Simulation summary

Formula	Symmetry	Case	Method	Remark	Result	measured
Ba4ScCrW2O12	R-3m	-	SCAN	-	formation energy -2.98 eV per atom	-
BaMgSiS4	Ama2	-	r2SCAN meta-GGA	-	volume 25.8 Å³ per atom	-
BaSn	Cmcm	-	r2SCAN meta-GGA	-	shear modulus 18 GPa; Young's modulus 45 GPa	-
Mo2Be2C3	R-3m	-	r2SCAN meta-GGA	-	net magnetic moment 0.00 μB per atom	-
LuGa(BO3)2	R-3	-	r2SCANh	without LO-TO splitting	highest zone-center phonon frequency 1263 cm⁻¹	-
(110)-oriented FeNi2Pt surface	Cmcm	-	r2SCAN meta-GGA	-	work function 4.60 eV	-
chalcopyrite In0.5Ga0.5P	-	-	r2SCAN+rVV10	-	shear modulus 44 GPa; Young's modulus 112 GPa	-
wurtzite GaAs	P63mc	-	r2SCAN meta-GGA	-	bulk modulus 72 GPa	GaAs (zincblende, F-43m): bulk modulus = 77 GPa
AlZr6N4	Cmcm	-	r2SCAN, for the best-conducting or the mean polarisation	above a zero of ε1 at 0.82 eV that is too damped to count	energy of the lowest plasmon for the best-conducting or the mean polarisation 15.54 eV	-
Li2Si13C13	P3m1	-	GGA-PBEsol	-	density 3.00 g/cm³; energy above competing phases 24 meV/atom	-
KTl2LaS3	P2_1/m	-	an optimally tuned hybrid with spin-orbit coupling	-	calculated band gap 2.45 eV	-
CaSn(OH)2S2	P-3m1	-	r2SCAN+rVV10	-	net magnetic moment 0.00 μB per atom	-
(SF3)(BF4)	I-4	-	HSE06+D3	-	volume 17.4 Å³ per atom	(SF3)(BF4) (Pnma): volume = 13.77 Å³/atom (diffraction)
InSnS2	R-3m	-	r2SCAN+rVV10	-	formation energy -0.47 eV per atom	-
CaNi2O4	Pnma	(302) surface	r2SCAN meta-GGA	perhaps lowered by a distortion	surface energy 1.36 J/m²	-
Be5PoTe4	R3m	temperature: 300, mass of: Po, mass: 79.0	Boltzmann equation in r2SCAN+rVV10, with Po's mass set to 79	-	share of the lattice thermal conductivity that is tunnelling between modes at 300 K by the Boltzmann equation in r2SCAN, with one element's mass changed 0.24 %; share of the heat-carrying phonons' scattering that is by four-phonon collisions at 300 K by the Boltzmann equation in r2SCAN, with one element's mass changed 12.6 %; free path beyond which half of the heat is carried at 300 K by the Boltzmann equation in r2SCAN, with one element's mass changed 151.2 nm; lattice thermal conductivity along a at 300 K by the Boltzmann equation in r2SCAN, with one element's mass changed 66.26 W/(m K); lattice thermal conductivity along b at 300 K by the Boltzmann equation in r2SCAN, with one element's mass changed 66.26 W/(m K); lattice thermal conductivity along c at 300 K by the Boltzmann equation in r2SCAN, with one element's mass changed 35.76 W/(m K)	-
SrPbIn4I8	I-4	-	r2SCAN+rVV10	-	volume 37.7 Å³ per atom	-
Ge3Ir2Te3	R-3	-	r2SCAN+rVV10	-	formation energy -0.40 eV per atom	-
La2NiIrB2	P21	-	GGA-PBEsol	-	volume 17.7 Å³ per atom	-
BF3	P6_3/m	-	rev-vdW-DF2	-	volume 13.7 Å³ per atom	BF3 (P-1): volume = 14.54 Å³/atom (diffraction)
V2ReMn	Fm-3m	-	r2SCAN meta-GGA	-	density 10.56 g/cm³; energy above competing phases 21 meV/atom; cohesive energy 5.34 eV/atom; states at Fermi level 0.53 per eV per atom	-
La4Ni2HfTiO12	P-1	-	r2SCAN+U	-	lowest optical vibration -139 cm⁻¹	-
brookite TiO2	Pbca	-	HSE06 hybrid DFT	-	highest vibration at Γ, without the longitudinal shift, in HSE06 881 cm⁻¹; strength of the strongest infrared line in HSE06 1382 km/mol per formula unit; strength per volume of all the infrared lines in HSE06 201.79 km/mol per Å³; share of the strongest infrared line in the strength of all, in HSE06 22 %	TiO2 (rutile, P42/mnm): highest zone-centre phonon = 826 cm⁻¹ (single crystal, B2g mode)
Sc4HO3	Pm-3m	(310) surface	r2SCAN meta-GGA	-	surface energy 1.25 J/m²	-
Y4CoGa3W4O24	P1	-	r2SCAN+rVV10	-	bulk modulus 193 GPa	-
KTa2RuTe3	P21/m	-	vdW-DF3-opt2	-	formation energy -0.51 eV per atom	-
HgBe4I10	P1	temperature: 300	Boltzmann equation in PET-MAD, on a structure that the potential relaxed and DFT didn't	-	mean lattice thermal conductivity at 300 K by the Boltzmann equation in a learned potential 0.23 W/(m K); lattice thermal conductivity in its best direction at 300 K by the Boltzmann equation in a learned potential 0.30 W/(m K); lattice thermal conductivity in its worst direction at 300 K by the Boltzmann equation in a learned potential 0.16 W/(m K); ratio of the best direction's lattice thermal conductivity to the worst's at 300 K by the Boltzmann equation in a learned potential 1.92; mean lattice thermal conductivity with one isotope of each element at 300 K by the Boltzmann equation in a learned potential 0.23 W/(m K); mean width of the phonons, as a share of their frequency, at 300 K by the Boltzmann equation in a learned potential 4.80 %	-
Ge4S5	C2/m	-	r2SCAN+rVV10	-	net magnetic moment 0.00 μB per atom	-
rock-salt ScS	Fm-3m	-	GGA-PBEsol	-	shear modulus 59 GPa; Young's modulus 151 GPa	-
BiGeAsO6	P312	temperature: 300	Boltzmann equation in PET-MAD, on a structure that the potential relaxed and DFT didn't	-	share of the lattice thermal conductivity that is tunnelling between modes at 300 K by the Boltzmann equation in a learned potential 5.17 %; share of the heat-carrying phonons' scattering that is by four-phonon collisions at 300 K by the Boltzmann equation in a learned potential 7.8 %; free path beyond which half of the heat is carried at 300 K by the Boltzmann equation in a learned potential 10.6 nm; lattice thermal conductivity along a at 300 K by the Boltzmann equation in a learned potential 7.67 W/(m K); lattice thermal conductivity along b at 300 K by the Boltzmann equation in a learned potential 7.67 W/(m K); lattice thermal conductivity along c at 300 K by the Boltzmann equation in a learned potential 5.40 W/(m K)	-
Cs6Cd6Te11	P1	gap: HSE06, wavelength: 589, thickness: 500	an independent-particle absorption spectrum (r2SCAN+rVV10, shifted to HSE06's gap)	-	calculated height of the onset of absorption above the band gap 0.29 eV; refractive index at 589 nm 2.59; birefringence at 589 nm 0.255	-
La4BiSe3	Pm-3m	-	r2SCAN+rVV10	-	width of the clear window above the lowest plasmon 0.00 eV; width of the hyperbolic range of photon energy 0.00 eV; chroma C* 6; lightness L* 55; redness a* -4; yellowness b* 4	-